DFT results

At the r2SCAN level, Na3Mn2FeO6 (space group P-1) shows a maximum atom-resolved spin moment of 4.090 μB. At the r2SCAN level, tetragonal ordered BaZr0.5Ti0.5O3 (space group P4mm, No. 99) (remark: doubtful) shows an E_f of -3.49 eV per atom. According to PBEsol, orthorhombic YGa2N3 (space group Immm, No. 71) has an average volume per atom of 11.2 A^3/atom. According to PBE, B2 RuHf (space group Pm-3m, No. 221) has a volumetric mass density of 13.63 g/cm³, a ⟨d_NN⟩ of 2.807 Å, a unit-cell parameter a of 3.241 Å and an average Hf-site bond length (8 nearest neighbors) of 2.807 Å. Measurements on it find a = 3.225 Å (diffraction). According to r2SCAN+rVV10, PbCl2-type barium chloride (-0.75% biaxial strain in the (100) plane) has a calculated energy band gap of 5.44 eV. At the PET-OMat-S (machine-learned potential) level, hexagonal NbMo2WS8 (space group P-6m2, No. 187) (remark: doubtful: it includes the strain energy of another functional's geometry) shows an E_f of -0.87 eV per atom. According to PBE, TaMo3Se8 (space group Imm2) (+0.5% biaxial strain in the (010) plane) (remark: doubtful) has a N(E) within ~0.4 eV of E_F of 0.264 states/eV per atom. According to GFN1-xTB (tight binding), trigonal NbMoS3Se (space group P3m1, No. 156) (+3.6% biaxial strain in the (0001) plane) has an average volume per atom of 18.5 A^3/atom. At the PBEsol level, FePt (space group Pm-3m) (remark: not the ground state) shows an average volume per atom of 13.8 A^3/atom. When FePt (P4/mmm) is measured, the volume is 13.70 Å³/atom (diffraction). At the PBE level, monoclinic Ti6CoAs4 (space group C2/m, No. 12) shows an average volume per atom of 15.7 A^3/atom. According to PBEsol, Li2TaNbO6 (space group R-3) (+4.5% biaxial strain in the (0001) plane, other dimensions held) (remark: doubtful) has an effective mass of electrons of 0.55 m0. At the revPBE level, trigonal ZnS (zinc(II) sulfide) (space group P3m1, No. 156) shows an average volume per atom of 21.2 A^3/atom. Experiment gives ZnS (10-layer polytype, P63mc) a volume of 19.76 Å³/atom (diffraction). At the PBEsol level, tetragonal ordered Ba0.5Ca0.5TiO3 (space group P4/mmm, No. 123) (+0.75% biaxial strain in the (001) plane) shows an average volume per atom of 12.1 A^3/atom. According to r2SCAN, WGeSi (space group Cm) (+2% uniaxial strain along [010]) has a N(E) within ~0.2 eV of E_F of 0.110 states/eV per atom, a strain energy per atom of 7.173 meV atom⁻¹ and a stress along the uniaxial loading direction (positive for tension) of 8.120 GPa. According to rev-vdW-DF2, orthorhombic silicon diselenide (-1.5% biaxial strain in the (100) plane) has an average volume per atom of 27.1 A^3/atom. Measurements on unstrained SiSe2 (Ibam) find a volume of 28.28 Å³/atom (diffraction). At the r2SCAN level, monoclinic TiNbN2 (space group P2/m, No. 10) shows an E_f of -1.58 eV per atom. At the PBEsol level, orthorhombic ordered Sn0.5Ge0.25Si0.25O2 (space group Cmm2, No. 35) shows a calculated minimum direct band gap of 1.426 eV. At the MACE-MPA-0 (machine-learned potential) level, VNb2CN2 (space group P-6m2) shows a lowest optical phonon frequency at Γ (imaginary shown as negative) of 101.7 1/cm. According to SevenNet-l3i5 (machine-learned potential), Sr2MnVO6 (space group P4/mmm) has a lowest optical phonon frequency at Γ (imaginary shown as negative) of -296.6 1/cm. According to PBE, tetragonal ordered Hf0.5Ti0.5O2 (space group P-421m, No. 113) (-1.6% biaxial strain in the (110) plane) has a perpendicular strain ε_⊥ along the (110) normal of 0.573 %. At the LDA level, orthorhombic Ti2VMoSi8 (space group C222, No. 21) (+4.5% shear strain between [100] and [001]) shows a N(E) within ~0.4 eV of E_F of 0.361 states/eV per atom, a strain energy per atom of 11.80 meV atom⁻¹ and a shear component of the stress tensor of 6.405 GPa. According to MACE-MPA-0+D3(BJ) (machine-learned potential), HAlO2 (space group Cmc21) has an E_f of -2.53 eV per atom. In experiments on it, the formation enthalpy is -995.3 kJ/mol (powder, high-temperature oxide-melt calorimetry). At the rev-vdW-DF2 level, hexagonal WHfS4 (space group P-6m2, No. 187) (+0.8% biaxial strain in the (0001) plane) shows an average volume per atom of 20.0 A^3/atom. According to vdW-DF-C09, monoclinic MgSnGe2O7 (space group C2, No. 5) has a lowest optical phonon frequency at Γ (imaginary shown as negative) of -59.56 1/cm.